TiNbN2 in P4/mmm, +0.5% uniaxial strain along [001]
functional: r²SCAN
density of states N(E) averaged over approximately EF ± 0.2 eV: 0.424 states/eV per atom
mean Fermi speed: 8.516 10⁵ m/s

Mn6TeSe5 in R32
functional: GGA-PBE
total magnetic moment per atom: 0.00 Bohr magnetons per atom

ordered Hf0.25Ti0.75O2 in Pm, -1% biaxial strain in the (001) plane
functional: PET-OMAD-S (machine-learned potential)
average volume per atom: 17.2 A^3/atom

L12 Ni3Pd in Pm-3m, no spin
functional: GGA-PBE
average volume per atom: 12.0 A^3/atom

AuCu9Ga2 in P3m1, +0.8% biaxial strain in the (0001) plane
functional: GGA-PBE
average volume per atom: 13.6 A^3/atom

BiSb in R3m
functional: LDA
remark: without LO-TO splitting
highest optical phonon frequency at Γ: 122 cm⁻¹

ordered Ta0.25Nb0.75P in C2, +1.5% biaxial strain in the (001) plane
functional: PW91
computed band gap: 0.00 eV

CoCuAl in F-43m
functional: GGA-PBEsol
total magnetic moment per atom: 0.00 Bohr magnetons per atom

Ti5Nb in Pmmm, -1.2% biaxial strain in the (010) plane
functional: LDA (VWN)
density of states N(E) averaged over approximately EF ± 0.2 eV: 1.711 states/eV per atom

hexagonal WN in P-6m2
functional: PET-OMAD-S (machine-learned potential)
average volume per atom: 10.1 A^3/atom
experimental value: volume = 10.23 Å³/atom (diffraction)

Ni2Cu3Al in Pm, +1.2% biaxial strain in the (001) plane
functional: GGA-PBE
total magnetic moment per atom: 0.09 Bohr magnetons per atom

MnFe2 in C2/m, -1.6% biaxial strain in the (010) plane
functional: MACE-MPA-0 (machine-learned potential)
strain energy: 4.974 meV atom⁻¹
average in-plane normal stress (+ tensile, − compressive): -5.130 GPa